DFT results

Formula & Space group & Case & Functional & Remark & Result & measured \\
\hline
orthorhombic PdSn$_{3}$ & Pmmn & - & r2SCAN meta-GGA & - & longest Pd–neighbour distance in the first coordination sphere 2.803 angstrom & - \\
orthorhombic CdO$_{2}$Sn & Pmm2 & pressurized to 16 GPa & HSE06+D3(BJ) & - & calculated bandgap energy 0.00 eV & - \\
tetragonal F$_{4}$La$_{2}$Se$_{2}$Sr & I4/mmm & - & PBEsol+D3 & - & heat of formation -3.49 eV atom⁻¹ & - \\
tetragonal IrV & - & - & r2SCAN meta-GGA & - & K$_{0}$ 298 GPa & - \\
C7H8Se & P21 & at 2 GPa & r2SCAN+D3(BJ) & - & mean atomic volume 9.2 Å3/atom & - \\
monoclinic AlAs$_{10}$GaIn$_{8}$ & Cm & - & PET-OMAD-S (machine-learned potential) & - & mean atomic volume 27.1 Å3/atom & - \\
Be2Zn5S7 & R3m & +3% biaxial strain in the (0001) plane, other dimensions held & HSE06 hybrid DFT & - & mean distance to the closest neighbouring atom 2.284 angstrom; minimum first-shell distance around S 2.104 angstrom; longest S–neighbour distance in the first coordination sphere 2.368 angstrom & - \\
α-plumbic oxide & - & pressurized to 8 GPa & r2SCAN meta-GGA & - & a-axis lattice constant 5.073 angstrom; b-axis lattice constant 5.704 angstrom; c-axis lattice parameter 5.345 angstrom; theoretical density 10.27 g/cm³; mean distance to the closest neighbouring atom 2.101 angstrom; minimum first-shell distance around O 2.101 angstrom & PbO2 (Pbcn): a = 4.948, b = 5.951, c = 5.497 Å (diffraction, on the paper's own axes); PbO2 (α, Pbcn) at ambient pressure: density = 9530 kg/m³, or 9.53 g/cm³ \\
tetragonal Ga$_{2}$HfNb$_{2}$Zr & P4/mmm & - & PBEsol+DMFT & - & calculated bandgap energy 0.00 eV & - \\
BaSrHg2P2 & P-3m1 & - & DFT-LDA & - & K$_{0}$ 64 GPa & - \\
tetragonal CuGa$_{3}$Y$_{2}$Zn$_{4}$ & P$\bar{4}$m2 & (100) biaxial strain, ε = -2% & r2SCAN meta-GGA & - & c-axis lattice parameter 10.29 angstrom; theoretical density 6.913 g/cm³; mean distance to the closest neighbouring atom 2.550 angstrom; minimum first-shell distance around Y 3.109 angstrom; longest Y–neighbour distance in the first coordination sphere 3.355 angstrom; out-of-plane strain normal to (100) 1.394 % & - \\
FeNi3 & I4/mmm & on the lattice of FePd3 & PBEsol+SOC & - & magnetic moment per atom 1.24 μB/atom & unstrained FeNi3 (Pm-3m): saturation moment per atom = 1.183 μB (magnetic induction) \\
trigonal Mo$_{2}$Re$_{2}$S$_{7}$Se & P3m1 & - & HSE06+D3(BJ) & - & heat of formation -0.69 eV atom⁻¹ & - \\
tetragonal Ag$_{4}$O$_{5}$Te & I4 & - & r2SCAN meta-GGA & doubtful & heat of formation -0.47 eV atom⁻¹ & - \\
orthorhombic AuCCrSc$_{2}$ & Cmmm & uud state & HSE06 hybrid DFT & doubtful: it includes the strain energy of another functional's geometry & energy relative to the ferromagnetically initialized state 26.61 meV per Cr atom & - \\
SiF4 & C2/c & - & HSE06+D3 & - & calculated bandgap energy 10.26 eV & - \\